Formula, Space group, System, Functional, Remark, ω_max(Γ) [1/cm], measured
SnPbSSe, R3m, -, DFT (LDA), without LO-TO splitting, 188, -
BaCdBiF, P4/nmm, -, DFT (r2SCAN), without LO-TO splitting, 214, -
ordered In₀.₅Ga₀.₅S, P6̄m2, -, optB88-vdW, without LO-TO splitting, 313, -
marcasite FeS2, Pnnm, -0.8% uniaxial strain along [001], DFT-PBE, without LO-TO splitting, 464, unstrained FeS2 (Pnnm): highest zone-centre phonon = 455 cm⁻¹ (Raman scattering)